Formula  Space group  Case  Functional  Remark  Result  expt.
rhombohedral SnSSe  #160  on the lattice of MoSSe  PBE+D3(BJ)  -  density of states within about 0.2 eV of the Fermi energy 0.564 states/eV per atom; mean carrier speed at the Fermi energy 7.522 10⁵ m/s  -
Nb7V  P2/m  +1.6% uniaxial strain along [010]  GFN1-xTB (tight binding)  -  atomic volume 17.7 A^3/atom  -
CoCu  Cmmm  -  DFT-PBEsol  -  atomic volume 11.0 A^3/atom  -
δ-GaSe  P63mc  -2.4% biaxial strain in the (0001) plane  PBE+D3(BJ)  -  ε⊥ (normal to the (0001) plane) 1.312 %  -
trigonal MgZn5O6  #156  -1% uniaxial strain along [1-100]  DFT-PBEsol  -  E(ε) − E(0) 0.557 meV per atom  -
rhombohedral ZrTiN2  #166  -  DFT-PBE  -  atomic volume 10.8 A^3/atom  -
GeSiO4  Cmmm  -  MACE-MPA-0 (machine-learned potential)  without LO-TO splitting  top zone-centre optical mode 859 cm-1  -
stishovite (SiO2)  P42/mnm  -  DFT-PBEsol  -  atomic volume 7.8 A^3/atom  volume = 7.77 Å³/atom (diffraction)
monoclinic W4As3Te2Cl3  #6  -  r2SCAN+rVV10  -  density of states within about 0.4 eV of the Fermi energy 0.431 states/eV per atom  -
rhombohedral NaInO2  #166  on the lattice of AgInO2  DFT-PBEsol  -  average nearest-neighbour interatomic distance 2.089 Å; mean bond length between the Na site and its 2 nearest neighbours 2.060 Å  -
trigonal NaMgVF6  #163  -  DFT-r2SCAN  -  total magnetic moment per atom 0.22 μB/atom  -
rock salt ScS  -  -  PET-OMat-S (machine-learned potential)  -  formation enthalpy -1.87 eV per atom  formation enthalpy = -413 kJ/mol, or -2.14 eV/atom (powder, 298 K, mass-loss Knudsen effusion)